DFT results

compound; space group; case; experiment; method; remark; result
SnSSe; -; sheet, +1.5% uniaxial strain in its plane, at right angles to a shortest lattice vector, other dimensions held; -; vdW-DF2; -; computed min. direct gap 0.967 eV
trigonal CaBe2N2; No. 164; -; -; HSE06@PBE; -; computed min. direct gap 4.511 eV
orthorhombic Ge3Zr2TiO9; No. 38; -; -; DFT-PBE; doubtful; average electron effective mass 0.64 m0
hexagonal ZrMoS4; No. 187; -0.8% biaxial strain in the (0001) plane; -; DFT (LDA); -; "energy difference ΔE with respect to the unstrained lattice 2.014 meV atom⁻¹; half-trace of the in-plane stress tensor (compression negative) -2.001 GPa"
cubic Li2SmNd; No. 225; -; -; DFT-PBEsol; -; ΔEf 0.18 eV per atom
hexagonal BiBr3 (bismuth(III) bromide); No. 182; -3% biaxial strain in the (0001) plane; unstrained BiBr3 (C2/m): volume 36.37 Å³/atom (diffraction); PET-OMat-S+D3(BJ) (machine-learned potential); -; mean atomic volume 32.6 Å^3/atom
CoPd3; P4/mmm; -; CoPd3 (phase not stated): ordered moment 2 μB (for Co, neutron diffraction); DFT-r2SCAN; -; "electronic density of states near the Fermi level (within about 0.2 eV) 0.819 states/eV per atom; average Fermi velocity 3.709 10⁵ m/s; spin polarization around the Fermi energy -61.60 %; maximum local spin moment 2.282 Bohr magnetons"
rhombohedral TaBGe2; No. 160; -; -; PET-OMat-S (machine-learned potential); -; lowest zone-center optical phonon frequency (negative if imaginary) 91.69 cm-1
rhombohedral ordered Sc0.5In0.5N; No. 166; +1.5% uniaxial strain along [1-100]; -; DFT-PBE; -; "mh* (harmonic average over directions) 0.421 m0; energy difference ΔE with respect to the unstrained lattice 2.370 meV atom⁻¹; uniaxial stress (tension positive) 4.230 GPa"
rhombohedral Mn7CoO12; No. 148; -; -; PBE+U; -; maximum local spin moment 3.970 Bohr magnetons
ZrCrN2; P4/mmm; -; -; MACE-MPA-0 (machine-learned potential); -; "modulus of rigidity (Hill average) 100.8 GPa; Young's modulus E in the Hill approximation 261.9 GPa; elastic constant C11 372.1 GPa; elastic constant C12 170.6 GPa; elastic constant C13 115.1 GPa; elastic constant C33 413.4 GPa"
trigonal HfV2TaN4; No. 156; on the lattice of HfTi2TaN4; -; DFT-PBE; -; "average nearest-neighbor distance ⟨dNN⟩ 2.170 Å; avg. NN distance at the V site (6 neighbors) 2.152 Å"
Mg2STe; P4/mmm; -; -; DFT-PBE; -; average electron effective mass 0.26 m0
rhombohedral LaYAl2O6; No. 155; -2.4% biaxial strain in the (0001) plane; -; MACE-MPA-0 (machine-learned potential); -; "energy difference ΔE with respect to the unstrained lattice 17.99 meV atom⁻¹; half-trace of the in-plane stress tensor (compression negative) -11.44 GPa"
rhombohedral Ca2NBr (calcium nitride bromide); No. 166; +0.75% biaxial strain in the (0001) plane; -; DFT-PBEsol; -; "energy difference ΔE with respect to the unstrained lattice 1.021 meV atom⁻¹; half-trace of the in-plane stress tensor (compression negative) 1.091 GPa"
rhombohedral LuGaAl2O6; No. 146; -; -; MACE-MPA-0+D3(BJ) (machine-learned potential); -; K0 200 GPa